Simulation summary

According to r²SCAN+SOC, TiCr2NbO8 in C222 (at 6 GPa) has a magnetization M of 0.42 μ_B/atom.
At the WC level, InRuO3 in Pnma shows a magnetization M of 0.13 μ_B/atom.
According to LDA+U, RbCrTe2O8 in P-3 has a magnetization M of 0.25 μ_B/atom.
According to r2SCAN meta-GGA, PbMnWO6 in P312 (spins parallel) has a magnetization M of 0.33 μ_B/atom.
According to SCAN+rVV10, RuPtNi2Ge2 in P4mm has a magnetization M of 0.22 μ_B/atom.
According to HSE06 hybrid DFT, BaYCo2O5 in P4/mmm (spins ferromagnetic) has a magnetization M of 0.78 μ_B/atom.
At the MS1 level, Cr4Cu2CN in Pmm2 (remark: doubtful) shows a magnetization M of 0.55 μ_B/atom.
According to r²SCAN+SOC, L12 Ni3In (+4.5% shear strain between [001] and [110]) has a magnetization M of 0.22 μ_B/atom.
According to r2SCAN meta-GGA, HfFeMg4 in F-43m (remark: not the ground state) has a magnetization M of 0.14 μ_B/atom.
According to DFT (PBEsol), La2Mn3ZnSi4 in P-4m2 (spins ferromagnetic) has a magnetization M of 0.65 μ_B/atom.
According to DFT (PBEsol), CrBiS2 in R-3m has a magnetization M of 0.00 μ_B/atom.
At the PBEsol+U level, Cr2O3 in Immm (spins 120° spiral) shows a magnetization M of 0.00 μ_B/atom.
At the DFT (PBEsol) level, K3CeAs2S8 in P21/c shows a magnetization M of 0.07 μ_B/atom.
According to DFT (PBEsol), Cu3SeF8 in C222 has a magnetization M of 0.08 μ_B/atom.
According to DFT (PBEsol), HfFe6Ge4Si2 in P6/mmm (remark: doubtful) has a magnetization M of 0.00 μ_B/atom.
According to HSE06 hybrid DFT, Ir2NbVO8 in Pmmm has a magnetization M of 0.03 μ_B/atom.
At the DFT (PBEsol) level, CeCoAs2 in P4/nmm shows a magnetization M of 0.13 μ_B/atom.
According to HSE06 hybrid DFT, MnFe in P-6m2 (P-6m2 order with 64% unlike pairs) has a magnetization M of 3.38 μ_B/atom.
At the DFT-LDA level, CrMnPt6 in P4/mmm shows a magnetization M of 0.82 μ_B/atom.
At the r2SCAN meta-GGA level, Eu2H3F in P-3m1 shows a magnetization M of 2.33 μ_B/atom.
According to HSE06 hybrid DFT, Sr2V3O8 in C2/m has a magnetization M of 0.23 μ_B/atom.
At the HSE06+D3(BJ) level, WV2S2Se4 in P3m1 (spins alternating (11-20) planes) shows a magnetization M of 0.00 μ_B/atom.
According to LDA+U, LaNiO6Cl in P312 (remark: not the ground state) has a magnetization M of 0.22 μ_B/atom.
According to DFT (PBEsol), ZrRu2N in P4/nmm (on the lattice of ZrNb2N) has a magnetization M of 0.12 μ_B/atom.
According to DFT-LDA, ZrCrAs in Pnma has a magnetization M of 0.00 μ_B/atom.
According to DFT (PBEsol), MgMnSe2 in P4/mmm (remark: not the ground state) has a magnetization M of 1.18 μ_B/atom.
According to LAK, Ni8N in Fm-3m (+0.5% uniaxial strain along [001]) has a magnetization M of 0.56 μ_B/atom.
At the DFT (PBEsol) level, Ag3VF7 in Cm (on the lattice of Ag3MnF7) shows a magnetization M of 0.09 μ_B/atom.
At the optB88-vdW level, TiCrIrZn in F-43m (-3% uniaxial strain along [001]) shows a magnetization M of 0.73 μ_B/atom.
At the PBE0 level, CuS2C2O6F6 in P-1 (-1.5% uniaxial strain along [010]) shows a magnetization M of 0.06 μ_B/atom.
At the HSE03 level, CmSe2 in Fm-3m shows a magnetization M of 2.03 μ_B/atom.
According to TM, UCoGa in P-62m (+1.6% biaxial strain in the (0001) plane) has a magnetization M of 0.46 μ_B/atom. Experiment gives unstrained UCoGa (P-62m) a saturation moment per atom of 0.2167 μB (spontaneous magnetization).